Calculated properties

| formula | symmetry | system | theory | remark | result | experiment |
|---|---|---|---|---|---|---|
| AsNO | Cc, #9 | - | DFT-r2SCAN | - | average volume per atom 14.9 Å³ per atom | - |
| Ga2AlAs3 | P3m1 | - | MACE-MPA-0 (machine-learned potential) | without LO-TO splitting | top zone-centre optical mode 332 1/cm | - |
| Zr3C2 | R-3m, #166 | on the lattice of Ta3C2 | rev-vdW-DF2 | - | N(E) within ~0.2 eV of EF 0.430 states/eV per atom | - |
| Sn2Bi2Te4S | Cm, #8 | - | DFT-r2SCAN | - | largest normal-mode wavenumber at the simulation cell's Brillouin-zone center 203.2 1/cm | - |
| Ru2RhCo | P2/m, #10 | - | DFT-PBEsol | doubtful: the average over energy may be far from the value at the Fermi level itself, and can even change the other way | N(E) within ~0.2 eV of EF 1.171 states/eV per atom | - |
| In5P3As2 | Imm2 | - | M06-HF | - | calculated Eg (direct) 4.921 eV | In5P3As2 (alloy, F-43m): band gap 0.93 eV (film, 4 K, photoluminescence) |
| ordered Ta1.5Nb0.5C | Pm, #6 | - | DFT-PBEsol | - | E_form -0.64 eV/atom | - |
| CsRbLiInH6 | P3m1, #156 | +0.8% biaxial strain in the (0001) plane | TASK | - | calculated energy gap 3.43 eV | - |